Compound & Symmetry & System & Theory & Remark & Result & lab value \\
\hline
PtNiSi$_2$ & Pmn2$_1$ & -0.8% isotropic strain within the (001) plane & LDA & - & electronic DOS in a window of about ±0.2 eV centered on the Fermi energy 0.280 states/eV per atom; E$_{strain}$ 1.740 meV atom⁻¹; average in-plane stress (tensile positive) -2.450 GPa & - \\
B$_6$Sb & R$\bar{3}$m & - & r2SCAN & - & volume 10.4 Å³/atom & - \\
GaAlBN3 & C2221 & - & MACE-MPA-0 (machine-learned potential) & - & volume 9.1 Å³/atom & - \\
PbS & - & two-dimensional crystal & rev-vdW-DF2 & - & mean in-plane stiffness (2D Young's modulus) 50.32 N/m & - \\
GeSi5N8 & Pm & -4.5% biaxial strain in the (001) plane, other dimensions held & PBE & doubtful & harmonic mean of the directional hole effective masses 1.500 m_e; E$_{strain}$ 80.11 meV atom⁻¹ & - \\
KBaF3 & Pm-3m, no. 221 & - & PBEsol & - & m$_e$* 0.47 m_e & - \\
ZrVCN & P4/mmm & - & PBEsol & doubtful; without LO-TO splitting & highest optical phonon frequency at Γ 676 cm⁻¹ & - \\
ZnCl2 & R-3m & - & PBE+D3(BJ) & - & volume 21.3 Å³/atom & ZnCl2 (P21/c): volume = 25.10 Å³/atom (diffraction) \\